At the HSE level, K5H4Cl (Immm) shows a mean atomic volume of 25.2 Å3/atom.
According to PBEsol+SOC, MnCo3Ga4 (P4/mmm) (+2% uniaxial strain along [001]) has a density of electronic states g(E) within roughly 0.2 eV on either side of the Fermi level of 0.564 states/eV per atom, a largest atomic spin magnetic moment of 2.580 μ_B and a highest atom-resolved orbital moment m_L in absolute value of 0.026 μ_B.
According to B1WC, Sr2CdI6 (P-31m) has a calculated lowest direct band-gap energy E_dir of 3.523 eV.
At the SevenNet-0 (machine-learned potential) level, Ca4AuCu (I422) (+1% biaxial strain in the (001) plane) (remark: without LO-TO splitting) shows a highest optical phonon frequency at Γ of 155 cm-1.
According to r²SCAN, Au2SnCuIn2 (P-4m2) has a ΔE_f of -0.09 eV atom⁻¹.
At the MACE-MPA-0 (machine-learned potential) level, Cs2Sn2Cl5I (Amm2) (+1% biaxial strain in the (001) plane) shows a mean atomic volume of 39.3 Å3/atom.
According to MACE-MPA-0 (machine-learned potential), Ba2MnTeO6 (Fm-3m) (-1.5% biaxial strain in the (001) plane) (remark: not the ground state) has a mean atomic volume of 14.3 Å3/atom. Measurements on unstrained Ba2MnTeO6 (Fm-3m) find a volume of 13.84 Å³/atom (100 K, diffraction).
At the HSE level, SrLaCu (Cmcm) (remark: without LO-TO splitting) shows a highest optical phonon frequency at Γ of 126 cm-1.